COs₂SiY (Cmcm) | r2SCAN | volume: 15.2 Å³ per atom
Ba₃N₃Rh (Cmcm) | PBEsol | volume: 20.3 Å³ per atom
IrNSr (P4₂/mmc) | r²SCAN+D3 | volume: 18.3 Å³ per atom
α-As₂Te₃ (C2/m) | r²SCAN+D4 | volume: 29.6 Å³ per atom [expt.: volume = 28.25 Å³/atom (diffraction)]
BLiMg (F-43m) | PBEsol | volume: 14.6 Å³ per atom
AsFr₂I₆Na (Fm-3m) | r²SCAN+rVV10 | volume: 42.0 Å³ per atom
Al₄GaLiZr₂ (P4/mmm) | r2SCAN | volume: 17.0 Å³ per atom
GdH₂IrSn (P6₃/mmc) | r2SCAN | volume: 14.7 Å³ per atom
BeO₃Ti (C2/m) | r2SCAN | volume: 9.1 Å³ per atom
As₂Au₂Hg (Cmcm) | r²SCAN+rVV10 | volume: 24.1 Å³ per atom
Hf₂Ir₄NiPt (P4/mmm) | r2SCAN | volume: 15.0 Å³ per atom
Rh₉Ti₇ (C2/m) | r2SCAN | volume: 14.6 Å³ per atom
Pb₃S₁₇Zn₁₇ (P3m1) | r2SCAN | volume: 20.8 Å³ per atom
NaOTl (Pnma) | r²SCAN+rVV10 | volume: 19.2 Å³ per atom
CsH₃Mg (Pm-3m) | r2SCAN | volume: 15.3 Å³ per atom
Al₈MoOs₃Pa₂ (Cmcm) | r2SCAN | volume: 16.8 Å³ per atom